First-principles data

At the r2SCAN level, rhombohedral TlBiCd$_{2}$O$_{6}$ (space group R3) shows a volume of 13.9 Å³ per atom.
According to r2SCAN+U, monoclinic LiMnP$_{2}$O$_{7}$ (space group P2$_{1}$) has a volume of 11.8 Å³ per atom. Experimentally, LiMnP2O7 (P21) has a volume of 11.58 Å³/atom (diffraction).
At the r2SCAN level, MnAuSn (space group F-43m) shows a volume of 21.3 Å³ per atom.
According to r2SCAN, orthorhombic Cs$_{2}$SeO$_{3}$ (cesium selenite) (space group Pnma) has a volume of 25.1 Å³ per atom.
According to r2SCAN, orthorhombic CsLi$_{2}$Bi (space group Pmmn) has a volume of 33.8 Å³ per atom.
At the r2SCAN level, OsV2O6 (space group P-421m) shows a volume of 10.1 Å³ per atom.
According to r2SCAN, rhombohedral TiFe$_{2}$Co$_{4}$Si (space group R$\bar{3}$m) has a volume of 11.6 Å³ per atom.
At the r2SCAN+U+rVV10 level, rhombohedral NaVI$_{3}$ (space group R3c) shows a volume of 32.7 Å³ per atom.
According to HSE06, NaTl3Te4 (space group I422) has a volume of 33.2 Å³ per atom.
According to r2SCAN, CsBi(SeO4)2 (space group P-3) has a volume of 19.1 Å³ per atom.
At the r2SCAN+D4 level, Bi2O2Se (space group P-3m1) shows a volume of 19.2 Å³ per atom. When Bi2O2Se (I4/mmm) is measured, the volume is 18.49 Å³/atom (diffraction).
According to r2SCAN+D4, triclinic Pt$_{5}$C$_{2}$O$_{2}$Cl$_{10}$ (space group P$\bar{1}$) has a volume of 22.5 Å³ per atom.